crystal, space group, measured, theory, remark, result
NiCsO2, C2/m, -, r²SCAN+U, the magnetic order is undecided, site magnetic moment (max.) 0.85 μ_B; energy change from FM to the most stable non-FM ordering 0.0 meV per magnetic atom
NiTeO4, I41md, -, PBE+U, -, site magnetic moment (max.) 1.70 μ_B; μ0M 0.00 T; modulus of the electron spin polarization P(EF) 0.0 %; energy change from FM to the most stable non-FM ordering -18 meV per magnetic atom
LiTi3O5, Cm, -, r2SCAN, -, site magnetic moment (max.) 0.41 μ_B; μ0M 0.00 T; modulus of the electron spin polarization P(EF) 0.0 %; energy change from FM to the most stable non-FM ordering -7.1 meV per magnetic atom
TiBr3, P63/mcm, -, r²SCAN+rVV10, the magnetic order is undecided, site magnetic moment (max.) 0.87 μ_B; μ0M 0.10 T; energy change from FM to the most stable non-FM ordering 0.0 meV per magnetic atom
FeBe3, P-4m2, -, r2SCAN, -, site magnetic moment (max.) 2.39 μ_B; μ0M 0.00 T; modulus of the electron spin polarization P(EF) 0.0 %; energy change from FM to the most stable non-FM ordering -15 meV per magnetic atom
CaCrN, P42/mmc, -, r2SCAN, -, site magnetic moment (max.) 2.39 μ_B; μ0M 0.00 T; modulus of the electron spin polarization P(EF) 0.0 %; energy change from FM to the most stable non-FM ordering -161 meV per magnetic atom
Ru2NaK3O8, P-3m1, -, r2SCAN, -, site magnetic moment (max.) 0.78 μ_B; μ0M 0.00 T; energy change from FM to the most stable non-FM ordering -6 meV per magnetic atom
SnUP2, P4/nmm, -, PBE, -, site magnetic moment (max.) 1.91 μ_B; μ0M 0.30 T; modulus of the electron spin polarization P(EF) 71 %; energy change from FM to the most stable non-FM ordering 47 meV per magnetic atom
Zn2IrEuSb, I4mm, -, r2SCAN, -, site magnetic moment (max.) 6.78 μ_B; μ0M 0.00 T; modulus of the electron spin polarization P(EF) 0.0 %; energy change from FM to the most stable non-FM ordering -7 meV per magnetic atom
BaMnBiSb, I4/mmm, -, r2SCAN, -, site magnetic moment (max.) 4.23 μ_B; μ0M 0.00 T; modulus of the electron spin polarization P(EF) 0.0 %; energy change from FM to the most stable non-FM ordering -305.6 meV per magnetic atom
AgCrCs4As2, Imm2, -, r2SCAN, -, site magnetic moment (max.) 3.73 μ_B; μ0M 0.00 T; energy change from FM to the most stable non-FM ordering -119 meV per magnetic atom
Ru4FeMgSb2, I41/amd, -, r²SCAN+rVV10, -, site magnetic moment (max.) 3.30 μ_B; μ0M 0.40 T; modulus of the electron spin polarization P(EF) 49 %; energy change from FM to the most stable non-FM ordering 66 meV per magnetic atom
Li3CoFeO5, P21, -, r²SCAN+U, -, site magnetic moment (max.) 3.69 μ_B; μ0M 0.00 T; energy change from FM to the most stable non-FM ordering -224 meV per magnetic atom
VCuLiO4, Imma, "ordered moment 0.31 μB (for Cu, by neutron diffraction, on a single crystal), saturation moment per atom 0.1643 μB (single crystal, in a saturating field, along c, 1.3 K, pulsed-field magnetisation)", r2SCAN, -, site magnetic moment (max.) 0.67 μ_B; μ0M 0.00 T; energy change from FM to the most stable non-FM ordering -3 meV per magnetic atom
CaYCrO4, Aem2, -, r²SCAN+U, -, site magnetic moment (max.) 2.31 μ_B; μ0M 0.00 T; energy change from FM to the most stable non-FM ordering -67 meV per magnetic atom
PdCoLiF6, P42nm, -, r2SCAN, -, site magnetic moment (max.) 3.00 μ_B; μ0M 0.00 T
LiMgPdSn-type AlCrVTi, -, -, r²SCAN+rVV10, -, site magnetic moment (max.) 2.95 μ_B; μ0M 0.00 T; modulus of the electron spin polarization P(EF) 100 %
Cs4RhO4, I4/m, -, r2SCAN, -, site magnetic moment (max.) 1.34 μ_B; μ0M 0.00 T; energy change from FM to the most stable non-FM ordering -10 meV per magnetic atom
NiCl3, R-3c, -, PBE, -, site magnetic moment (max.) 0.71 μ_B; μ0M 0.14 T; modulus of the electron spin polarization P(EF) 69 %; energy change from FM to the most stable non-FM ordering 0.3 meV per magnetic atom
UON, F-43m, -, PBEsol, -, site magnetic moment (max.) 0.86 μ_B; μ0M 0.32 T; modulus of the electron spin polarization P(EF) 93 %; energy change from FM to the most stable non-FM ordering 36 meV per magnetic atom
Be2Co3Nb3P, P-6, -, r2SCAN, -, site magnetic moment (max.) 1.35 μ_B; μ0M 0.00 T; modulus of the electron spin polarization P(EF) 0.0 %; energy change from FM to the most stable non-FM ordering -13 meV per magnetic atom
Cs2CrP2, P-1, -, HSE06+D3, -, site magnetic moment (max.) 2.66 μ_B; μ0M 0.15 T; energy change from FM to the most stable non-FM ordering 8 meV per magnetic atom
Cu2ZnPdO4, C2/c, -, r2SCAN, -, site magnetic moment (max.) 0.58 μ_B; μ0M 0.00 T; energy change from FM to the most stable non-FM ordering -24.3 meV per magnetic atom
EuF2, P63/mmc, -, r2SCAN, -, site magnetic moment (max.) 6.73 μ_B; μ0M 1.95 T; energy change from FM to the most stable non-FM ordering 6 meV per magnetic atom